Calculated properties

r2SCAN predicts that Ba2O6TiZr (Fm-3m, no. 225) has a theoretical direct band gap of 2.829 eV. SevenNet-0 (machine-learned potential) gives Al3O8ScZn2 (R-3m, no. 166) a compression modulus of 172 GPa. PBE gives TiCoNiAl (P4mm) an unscreened plasma frequency along c of 3.688 eV, a ρ × λ (directional average) of 11.43 10⁻¹⁶ Ω m², a basal-plane ρλ of 11.40 10⁻¹⁶ Ω m² and a ρλ along the c-axis of 11.49 10⁻¹⁶ Ω m². PBEsol gives CdLi2S4Sn (I-42m, no. 121) an electron effective mass of 0.24 m0. PBEsol predicts that hcp Au (P63/mmc) has an electronic density of states near the Fermi level (within about 0.2 eV) of 0.299 states/eV per atom, a ⟨vF⟩ of 12.90 10⁵ m/s, a GH of 30.23 GPa, an aggregate Young's modulus Y (VRH) of 85.72 GPa, a total energy with respect to the face-centered cubic phase of 3.28 meV per atom and a Hill-averaged Poisson ratio of 0.418. Experimentally, Au (Fm-3m) has a Young's modulus of 78.5 GPa (300 K) and a Poisson's ratio of 0.44 (polycrystal, 295 K). Experimentally, Au (fcc, Fm-3m) has a shear modulus of 28 GPa (polycrystal). rVV10 predicts that FeSe4Ta (P-6m2, no. 187) (spins alternating (10-10) planes) has a mean atomic volume of 21.4 Å^3/atom. PET-OMAD-S (machine-learned potential) gives Al5InN6 (Cm, no. 8) a mean atomic volume of 11.2 Å^3/atom. MACE-MPA-0 (machine-learned potential) predicts that NbO6Sr2Ti (I4/m, no. 87) (-1% uniaxial strain along [100]) has a strain energy of 0.812 meV per atom and a tension-positive uniaxial stress of -2.042 GPa. MACE-MPA-0 (machine-learned potential) gives CaIn2Se4 (I-42m, no. 121) (remark: without LO-TO splitting) a highest optical phonon frequency at Γ of 199 cm-1. MACE-MPA-0 (machine-learned potential) gives S5Se3Sn4 (R3m, no. 160) (+1.6% biaxial strain in the (0001) plane, other dimensions held) a strain energy of 3.421 meV per atom and a mean in-plane stress (negative in compression) of 1.335 GPa. PBEsol predicts that In6NSb5 (P31m, no. 157) (-2.4% biaxial strain in the (0001) plane) has a theoretical Eg of 0.00 eV. HSE06 predicts that rock salt AgBr (+1% biaxial strain in the (111) plane) has a theoretical direct band gap of 3.893 eV. Measurements on unstrained AgBr (phase not stated) find a smallest direct gap of 4.44 eV (4.2 K, exciton peak plus binding energy, optical absorption). r2SCAN gives a 2D sheet of CdMoO6Te (+1.5% uniaxial strain in its plane, at right angles to a shortest lattice vector) a theoretical Eg of 3.57 eV. PBEsol gives NiAs-type NiTe (remark: without LO-TO splitting) a highest optical phonon frequency at Γ of 216 cm-1. LDA predicts that AsK3 (Fm-3m, no. 225) has a theoretical Eg of 0.85 eV. LDA gives B4LiSn2 (Amm2, no. 38) (remark: doubtful) an electronic density of states near the Fermi level (within about 0.2 eV) of 0.292 states/eV per atom.